Simulation summary

- Sr5S4Se [C2/m]: r²SCAN+D3(BJ)-ATM calculated E_g (direct) 3.144 eV
- Sn₂PtS₆ (tin platinum sulfide) [R3̄, rhombohedral], freestanding sheet, 1L nanosheet: evGW0@r²SCAN calculated E_g (direct) 4.182 eV
- Na₃NbSe₄ (sodium niobium selenide) [I4̄3m, cubic], (001) face, 7.4 Å thick layer: AM05 calculated E_g (direct) 1.806 eV
- Ag₂CdSiSeTe₃ (010) surface [Cm, monoclinic], 17.5 Å thick layer: HISS+SOC calculated E_g (direct) 1.615 eV
- ordered Cs₀.₈K₀.₂H (112̄0) surface [R3̄m, rhombohedral], 6.5 Å thick layer: PBEsol calculated E_g (direct) 1.884 eV
- ScNbO4 [C2/m], (100) surface, 12.3 Å film: HSE12s calculated E_g (direct) 5.275 eV; vs measured: bulk ScNbO4 (monoclinic wolframite-type, P2/c): band gap = 4.8 eV (powder, UV-vis diffuse reflectance)
- ordered GaP₀.₆As₀.₄ (010) surface [Imm2, orthorhombic], 9.8 Å thick layer: PBEsol calculated E_g (direct) 1.511 eV; vs measured: GaP0.6As0.4 (alloy, F-43m): smallest direct gap = 2.16 eV (polycrystal, 1e+17 carriers per cm³, 300 K, electroreflectance)
- WMoAl₂N₄ (tungsten molybdenum aluminum nitride) [P3m1, trigonal], (112̄0) face, 4.5 Å thick layer: HISS calculated E_g (direct) 0.742 eV
- Ba₂MgAs₂ (barium magnesium arsenide) [Cmc2₁, orthorhombic]: HSE06 calculated E_g (direct) 1.524 eV
- CsIO3 [Pmn21]: HSE12s calculated E_g (direct) 4.578 eV; vs measured: CsIO3 (R3m): band gap = 4.2 eV (powder)
- ThOHCl [R-3m], sheet, 1 layer: HISS calculated E_g (direct) 6.315 eV, harmonic mean of the directional hole effective masses 1.213 m₀
- BaSrCa₂Sb₂O (100) surface [I4mm, tetragonal], 4.8 Å thick layer: PBEsol calculated E_g (direct) 0.785 eV
- ZrBrCl [R3m, rhombohedral]: LDA calculated E_g (direct) 1.384 eV
- CdZn₃Se₂Te₂ [R3m, rhombohedral]: vdW-DF3-opt1 calculated E_g (direct) 0.364 eV
- Tl₃In₂I₅ (thallium indium iodide) [C2/m, monoclinic]: HSE06 calculated E_g (direct) 2.317 eV
- LiLuTe₂ (lithium lutetium telluride) [R3̄m, rhombohedral], (112̄0) face, 18.9 Å thick layer: HSE06 calculated E_g (direct) 1.829 eV